DFT results

[DFT (r2SCAN)] Ga2AlAs3 (P3m1) (remark: without LO-TO splitting): highest phonon wavenumber at q = 0 (without LO–TO splitting) = 383 cm-1
[PET-OMat-S (machine-learned potential)] GePb2Te3 (P-3m1) (remark: without LO-TO splitting): highest phonon wavenumber at q = 0 (without LO–TO splitting) = 137 cm-1
[DFT (PBEsol)] AuMgLiSe₂ (Pccm) (remark: without LO-TO splitting): highest phonon wavenumber at q = 0 (without LO–TO splitting) = 358 cm-1
[DFT (PBEsol)] AlCuBaSi₂ (I-4m2) (remark: without LO-TO splitting): highest phonon wavenumber at q = 0 (without LO–TO splitting) = 358 cm-1
[PET-OMAD-S (machine-learned potential)] Cd₅OSe₄ (I-4m2) (remark: without LO-TO splitting): highest phonon wavenumber at q = 0 (without LO–TO splitting) = 336 cm-1
[DFT (r2SCAN)] CaLaAuZn (F-43m) (remark: without LO-TO splitting): highest phonon wavenumber at q = 0 (without LO–TO splitting) = 171 cm-1
[DFT (PBEsol)] MgCaK₂As₂ (P-4m2) (remark: without LO-TO splitting): highest phonon wavenumber at q = 0 (without LO–TO splitting) = 255 cm-1
[PET-OMAD-S (machine-learned potential)] B20 nickel monosilicide (P2₁3) (remark: without LO-TO splitting): highest phonon wavenumber at q = 0 (without LO–TO splitting) = 380 cm-1; vs experiment: NiSi (Pnma): highest zone-centre phonon = 398 cm⁻¹ (film, Raman scattering at room temperature)
[DFT (r2SCAN)] NiRu₅ (P-6m2), P = 10 GPa (remark: without LO-TO splitting): highest phonon wavenumber at q = 0 (without LO–TO splitting) = 290 cm-1
[PET-MAD-S 1.6 (machine-learned potential)] InLa₂Te (Cmcm) (remark: without LO-TO splitting): highest phonon wavenumber at q = 0 (without LO–TO splitting) = 149 cm-1
[rVV10] TaMoSe2Te2 (P3m1), -1.6% biaxial strain in the (0001) plane (remark: without LO-TO splitting): highest phonon wavenumber at q = 0 (without LO–TO splitting) = 297 cm-1
[hybrid DFT (HSE06)] ZnCa₄O₅ (I4), shear strain of +5.4% between the [001] and [110] directions (remark: without LO-TO splitting): highest phonon wavenumber at q = 0 (without LO–TO splitting) = 455 cm-1
[PET-OMat-S (machine-learned potential)] ZnTa₂C (R3m) (remark: without LO-TO splitting): highest phonon wavenumber at q = 0 (without LO–TO splitting) = 675 cm-1
[DFT (PBEsol)] ordered Sn₀.₈₇₅Ge₀.₁₂₅ (Cm), P = 6 GPa (remark: without LO-TO splitting): highest phonon wavenumber at q = 0 (without LO–TO splitting) = 240 cm-1
[DFT (r2SCAN)] HfPd2Mn (I4/mmm) (remark: doubtful: differences from other cells or methods may come from unequal k-meshes, smearings or other settings; without LO-TO splitting): highest phonon wavenumber at q = 0 (without LO–TO splitting) = 208 cm-1
[DFT (PBEsol)] ordered Ga₁.₅Al₀.₅NAs (Cm), at the lattice parameters of Ga₃AlN₂P₂ (remark: without LO-TO splitting): highest phonon wavenumber at q = 0 (without LO–TO splitting) = 587 cm-1